## CaNi4Sn2 (I4/mcm), (101) surface, 13.6 Å slab
HSE06 results
calculated band gap: 0.00 eV

## Sb2SeTe2 (P2/m), two-dimensional (2D) nanosheet, 1L nanosheet
HSE06+D3 results
calculated smallest direct gap: 1.179 eV
measured: bulk Sb2SeTe2 (alloy, R-3m): band gap = 0.38 eV (4.2 K, infrared transmission)

## ZnCd3Sn4As6Sb2 (P1)
PBEsol+D3 results
remark: doubtful: it includes the strain energy of another functional's geometry
energy of formation: -0.03 eV/atom

## Sc2FePt (P4/mmm), (110) surface, 9.0 Å slab
PBEsol results
net moment: 0.39 μB/atom